Calculated properties

- A15 GaMo$_{3}$ [Pm$\bar{3}$n]: rev-vdW-DF2 atomic volume 15 Å^3/atom; vs lab value: volume 15.06 Å³/atom (65 K, diffraction)